DFT results

According to HSE06+D3(BJ), monoclinic ordered Bi2Te2.25S0.75 (Pm, #6) has a directional harmonic mean hole mass ⟨1/m_h*⟩⁻¹ of 0.286 m₀ and an enthalpy of mixing ΔH_mix from the Pnma end members Bi2S3 and Bi2Te3 of 33.48 meV atom⁻¹.

At the BLYP level, trigonal SrAs2O6 (P-31m, #162) shows a static k value of 10.9.

At the DFT-r2SCAN level, monoclinic LiGeTaO5 (C2/c, #15) shows an average volume per atom of 12.0 A^3/atom. Experiment gives it a volume of 12.53 Å³/atom (293 K, diffraction).

According to r2SCAN-L, hexagonal NbTiCAs (P-6m2, #187) has an average volume per atom of 13.8 A^3/atom.

At the DFT-HSE06 level, rhombohedral Pt2NaSe3 (R-3m, #166) shows a formation enthalpy of -0.73 eV/atom.

According to GFN1-xTB (tight binding), rhombohedral Ga5N4As (R3m, #160) has an average volume per atom of 15.0 A^3/atom.

According to BEEF-vdW, ZrCdGa2 (P4/mmm) has a lowest zone-center optical phonon frequency (negative if imaginary) of 110.0 cm^-1.

According to DFT-r2SCAN, layered NbLiO2 ((10-10) biaxial strain, ε = -2%) has an average volume per atom of 9.2 A^3/atom. As measured, unstrained NbLiO2 (P63/mmc) has a volume of 9.66 Å³/atom (diffraction).

According to PET-MAD-S 1.6 (machine-learned potential), orthorhombic PtMo2Nb (Ama2, #40) has a lowest zone-center optical phonon frequency (negative if imaginary) of 68.55 cm^-1.

At the vdW-DF3-opt2 level, TiIrRhAl (I-4m2) shows a calculated VBM–CBM gap of 0.00 eV.

At the HISS+SOC level, Au3Cu5 (Cmmm) (-1.2% biaxial strain in the (001) plane) shows a calculated VBM–CBM gap of 0.00 eV.

According to vdW-DF-C09, monoclinic ordered LaAlSe1.5S0.5 (Pm, #6) (remark: doubtful: it includes the strain energy of another functional's geometry) has a formation enthalpy of -1.47 eV/atom.